Calculated properties

vdW-DF-cx run on CaBiS2I (C2/m) finished: average volume per atom = 28.2 Å^3/atom
r2SCAN+rVV10 run on Cs4SnSeCl4 (C2/m) finished: average volume per atom = 38.5 Å^3/atom
DFT-r2SCAN run on Ca2Rh3O8 (R-3m) finished: average volume per atom = 12.7 Å^3/atom
r2SCAN+U+rVV10 run on VBr2Cl (Fddd) finished: average volume per atom = 26.3 Å^3/atom
r2SCAN+D4 run on AlTeI7 (P-1) finished: net spin moment = 0.00 Bohr magnetons per atom
r2SCAN+U run on Li4CuFe3O8 (R-3m) finished: maximum local magnetic moment = 3.99 μB, saturation magnetization = 0.00 T, FM stabilisation energy against the most favourable competing order = -6 meV per magnetic atom
DFT-PBE run on Na3SbS4 (Cmc21) finished: average volume per atom = 24.1 Å^3/atom; vs observed: Na3SbS4 (P-421c): volume = 23.39 Å³/atom (diffraction)
r2SCAN+U run on BaCrF4 (C2/m) finished: net spin moment = 0.00 Bohr magnetons per atom